TiNiSi₄ (R3̄m) by PET-OMat-S (machine-learned potential) -> formation energy -0.34 eV per atom
zincite (ZnO) by DFT (LDA) -> elastic constant C33 243.1 GPa, elastic constant C44 38.62 GPa, Poisson's ratio (Hill average) 0.377, longitudinal speed of sound in a polycrystal 6.051 km/s, transverse speed of sound in a polycrystal 2.689 km/s, elastic Debye temperature 403.6 K [measured: C33 = 209.5 GPa (hexagonal), C44 = 42.5 GPa (hexagonal, single crystal, 293 K), Poisson's ratio = 0.36 (polycrystal, 298 K), longitudinal speed of sound = 6.4 km/s (zincite), transverse speed of sound = 2.95 km/s (zincite), Debye temperature = 415 K]
Nb₄VC₅ (R3̄m), at a pressure of 6 GPa by DFT (PBEsol) -> density of states within about 0.2 eV of the Fermi level 0.413 states/eV per atom
Ba₂SrSn₃O₉ (Pmmm), using the Ba₂SrTi₃O₉ cell parameters by DFT (PBE) -> mean distance to the nearest neighbour 2.159 Å, mean distance from the Sn site to its 5 nearest neighbours 1.999 Å
CdSc₂S₄ (I4̄) by DFT (PBE) -> calculated band gap 2.37 eV [measured: CdSc2S4 (spinel, Fd-3m): optical gap = 2.3 eV (optical absorption)]
Bi2O3 (Fdd2), -1% biaxial strain in the (010) plane by DFT (PBEsol) -> volume 16.2 Å³ per atom [measured: unstrained Bi2O3 (P-421c): volume = 16.88 Å³/atom (diffraction)]
CdI2-type MgI₂ (P3̄m1) by HSE06@PBE -> calculated smallest direct gap 4.743 eV
orthorhombic PtSi (Pnma), (001) plane strained biaxially by -1.2% by DFT (r2SCAN) -> calculated band gap 0.00 eV [measured: unstrained PtSi (B31, Pnma): band gap = 0 eV (a metal, no gap)]
TaP (P6₃/mmc) by DFT (PBE) -> volume 15.9 Å³ per atom
VSi₅C₆ (P4̄m2) by DFT (PBEsol) -> lattice constant a 3.096 Å, lattice constant c 13.22 Å, density 3.452 g/cm³, mean distance to the nearest neighbour 1.893 Å, shortest distance from C to its first shell of neighbours 1.884 Å, longest distance from C to its first shell of neighbours 1.936 Å
MgGa₂S₂Se₂ (C2) by DFT (PBE) -> volume 24.7 Å³ per atom
tetragonal TaRu, (110) plane strained biaxially by +2% by DFT (PBEsol) -> volume 15.7 Å³ per atom [measured: unstrained TaRu (P4/mmm): volume = 15.96 Å³/atom (diffraction)]
InGaAlP₃ (Imm2) by GFN1-xTB (tight binding) -> volume 23.1 Å³ per atom
Ga₅AlP₆ (C222), (001) plane strained biaxially by +2.4% by HSE06@PBE -> calculated band gap 1.91 eV
MgSn5O6 (Cm) by DFT (LDA) (remark: doubtful: it includes the strain energy of another functional's geometry) -> formation energy -1.67 eV per atom
CoPt₂Ni (Cm), uniaxially strained by -0.5% along [100] by DFT (PBEsol) -> lattice constant a 8.748 Å, lattice constant b 2.670 Å, lattice constant c 4.514 Å, density 16.30 g/cm³, mean distance to the nearest neighbour 2.568 Å, shortest distance from Co to its first shell of neighbours 2.567 Å
MnFe2Si (R-3m), -2% biaxial strain in the (11-20) plane by DFT (PBE) (remark: doubtful) -> volume 10.6 Å³ per atom [measured: unstrained MnFe2Si (Fm-3m): volume = 10.92 Å³/atom (diffraction)]
W2SeTe3 (P3m1), -0.8% biaxial strain in the (0001) plane by SevenNet-l3i5+D3(BJ) (machine-learned potential) -> energy relative to the unstrained cell 1.529 meV/atom, mean in-plane stress, positive in tension -1.331 GPa
BiSbBr (Cm) by PBE+D3(BJ) -> formation energy -0.33 eV per atom
ZrTi3NbN5 (I4mm) by MACE-MPA-0 (machine-learned potential) -> bulk modulus 258 GPa
ZrN (Fm3̄m), using the NbN cell parameters by DFT (PBE) -> density of states within about 0.2 eV of the Fermi level 0.295 states/eV per atom
Cs₄MnAs₂Cl₁₂ (R3̄m) by DFT (PBE) -> largest spin moment on one atom 4.220 μB, hole mass (harmonic mean over directions) 1.361 m_e
ordered Sr₀.₅Ca₀.₅O (R3̄m) by DFT (LDA) (remark: without LO-TO splitting) -> highest zone-center phonon frequency 462 cm⁻¹
Ga2CS (P3m1) by PET-MAD-S 1.6 (machine-learned potential) -> shear modulus (Hill average) 58.63 GPa, Young's modulus (Hill average) 145.3 GPa, elastic constant C11 225.3 GPa, elastic constant C12 62.94 GPa, elastic constant C13 31.10 GPa, elastic constant C33 155.8 GPa